DFT (r2SCAN) gives ScHfAu4 (#123) an atomic volume of 18.3 Å^3/atom.
DFT (r2SCAN) gives Zr2Se3 (C2/c) an atomic volume of 23.1 Å^3/atom.
DFT (r2SCAN) gives WCr5Ir6 (#10) an atomic volume of 13.9 Å^3/atom.
DFT (r2SCAN) gives NiPt3 (#25) an atomic volume of 14.5 Å^3/atom.
DFT (r2SCAN) gives K2Mo2O5(SeO3)2 (#62) an atomic volume of 15.0 Å^3/atom.
DFT (r2SCAN) gives Ta4NiAs (#97) an atomic volume of 16.0 Å^3/atom.
r²SCAN+U+rVV10 predicts that linarite (PbCu(SO4)(OH)2) has an atomic volume of 11.1 Å^3/atom. Experimentally, it has a volume of 11.35 Å³/atom (diffraction).
DFT (r2SCAN) gives Y4SiS3 (#139) an atomic volume of 22.2 Å^3/atom.
DFT (r2SCAN) gives MoCo2Ir (Amm2) an atomic volume of 12.7 Å^3/atom.
DFT (r2SCAN) gives Sc2Hf2Sn2N (#139) an atomic volume of 20.4 Å^3/atom.
DFT (r2SCAN) predicts that ZnHf6N3 (#11) has an atomic volume of 15.2 Å^3/atom.
DFT (r2SCAN) gives TaNbCrRu (#99) an atomic volume of 15.2 Å^3/atom.